Computed values

With revPBE, we obtain for hexagonal tantalum niobium carbide (Ta2NbC3) (P-6) a cell volume per atom of 12 Å3/atom.

With PET-OMat-S (machine-learned potential), we obtain for rhombohedral bismuth ferrite (R3c) (external pressure of 10 GPa) a cell volume per atom of 12 Å3/atom. When BiFeO3 (R3c) at ambient pressure is measured, the volume is 12.48 Å³/atom (diffraction).

With r2SCAN meta-GGA, we obtain for rhombohedral In1 Ni2 O6 Sb1 (R3) a cell volume per atom of 11 Å3/atom.

With DFT-LDA, we obtain for trigonal Hf1 S2 Se6 Sn3 (P3m1) (+1.6% biaxial strain parallel to (0001)) a cell volume per atom of 24 Å3/atom.

Calculations on rhombohedral C1 Ge4 Si4 Sn1 (R3m) with PET-OMAD-S (machine-learned potential) yield a cell volume per atom of 20 Å3/atom.

Calculations on rhombohedral C1 In2 S1 (R3m) with vdW-DF2 yield a cell volume per atom of 24 Å3/atom.

With EAM (force field), we obtain for tetragonal Pd-Au compound PdAu3 (I4/mmm) a cell volume per atom of 16 Å3/atom.

Calculations on monoclinic Ge1 N2 O1 Si1 (P21) (+0.75% biaxial strain parallel to (100)) with PET-OMAD-S (machine-learned potential) yield a cell volume per atom of 13 Å3/atom.

With PET-OMAD-S (machine-learned potential), we obtain for ZrS2 (P21/c) (+0.75% uniaxial strain along [001]) a cell volume per atom of 20 Å3/atom.

With SevenNet-l3i5 (machine-learned potential), we obtain for monoclinic lithium gold aluminum oxide (Li2AuAl3O6) (C2/m) a cell volume per atom of 11 Å3/atom.

Calculations on trigonal C1 Si3 (P3m1) with CHGNet 0.3.0 (machine-learned potential) yield a cell volume per atom of 14 Å3/atom.

Calculations on Na4Pd3AuPb4 (C222) with SevenNet-0 (machine-learned potential) yield a cell volume per atom of 24 Å3/atom.

Calculations on hexagonal manganese telluride (MnTe) (P63/mmc) with MACE-MPA-0 (machine-learned potential) (remark: not the ground state) yield a cell volume per atom of 24 Å3/atom. Experimentally, MnTe (Fm-3m) has a volume of 26.73 Å³/atom (diffraction).

With DFT (PBEsol), we obtain for Ba4Se3S (Pm-3m) a cell volume per atom of 35 Å3/atom.

With MACE-MPA-0 (machine-learned potential), we obtain for tetragonal yttrium tantalate (YTaO4) (P-4m2) a cell volume per atom of 12 Å3/atom. When YTaO4 (P2/c) is measured, the volume is 12.25 Å³/atom (diffraction).

With PET-OMAD-S (machine-learned potential), we obtain for orthorhombic barium zirconium titanium oxide (Ba2ZrTiO6) (Amm2) (+1% biaxial strain parallel to (001)) a cell volume per atom of 14 Å3/atom.

With GFN1-xTB (tight binding), we obtain for fcc rhodium a cell volume per atom of 14 Å3/atom. Measurements on it find a volume of 13.75 Å³/atom (diffraction).

With MACE-MPA-0 (machine-learned potential), we obtain for Pt4Co2Ge3 (Amm2) (-0.5% biaxial strain in the (001) plane) a cell volume per atom of 14 Å3/atom.

With DFT (PBEsol), we obtain for cubic iron indium sulfide (FeIn2S4) (Fd-3m) (spin polarisation off) a cell volume per atom of 20 Å3/atom.

With AM05, we obtain for orthorhombic indium monotelluride (InTe) (Pnnm) (remark: doubtful: it relaxed to a cell whose proportions differ from the given one's by over 8%) a cell volume per atom of 30 Å3/atom. When InTe (Fm-3m) is measured, the volume is 29.22 Å³/atom (diffraction).

With PET-OMAD-S (machine-learned potential), we obtain for β-antimony tetroxide a cell volume per atom of 13 Å3/atom. In experiments on it, the volume is 12.66 Å³/atom (diffraction).

With DFT (PBEsol), we obtain for trigonal chromium vanadium carbide (Cr5VC4) (P-3m1) a cell volume per atom of 9 Å3/atom.

With DFT (PBE), we obtain for monoclinic In2 N1 Sb1 (Cm) (-2.4% axial strain in the [100] direction) a cell volume per atom of 25 Å3/atom.

With DFT (PBE), we obtain for trigonal tantalum molybdenum nitride (TaMoN2) (P-3m1) (-1.6% biaxial strain parallel to (10-10)) a cell volume per atom of 10 Å3/atom.

With DFT (PBE), we obtain for In2GaAlSe6 (R3) a cell volume per atom of 24 Å3/atom.

Calculations on hexagonal tantalum niobium titanium nitride (TaNbTiN3) (P-6) with DFT (PBEsol) yield a cell volume per atom of 11 Å3/atom.

With PET-OMat-S (machine-learned potential), we obtain for monoclinic Pt-Cd-Ga compound Pt3Cd3Ga2 (Pm) a cell volume per atom of 20 Å3/atom.

Calculations on Hf2VRh (P4/mmm) (P4/mmm order with 33% unlike pairs) with MACE-MPA-0 (machine-learned potential) yield a cell volume per atom of 18 Å3/atom.

Calculations on ZrO2 (P42/nmc) with optB88-vdW yield a cell volume per atom of 11 Å3/atom. Measurements on it find a volume of 11.16 Å³/atom (diffraction).

Calculations on zinc-blende SiGe (F-43m) (+0.8% biaxial strain parallel to (110)) with Tersoff (force field) yield a cell volume per atom of 22 Å3/atom.

With DFT-LDA, we obtain for TaVC2 (P-6m2) (-1% uniaxial strain along [0001]) a cell volume per atom of 10 Å3/atom.

Calculations on rock-salt yttrium monoselenide (Fm-3m) (external pressure of 1 GPa) with SCAN yield a cell volume per atom of 24 Å3/atom. Experiment gives YSe (Fm-3m) at ambient pressure a volume of 23.76 Å³/atom (diffraction).